Calculated properties

Crystal  Symmetry  measured  Method  Shear modulus [GPa]  Young's modulus [GPa]
NbVO5  Pnma  -  r2SCAN+U  28  69
Ga2 O4 Zn1  #91  Ga2 O4 Zn1 (Fd-3m): Young's modulus 227 GPa (polycrystal)  r2SCAN meta-GGA  88  232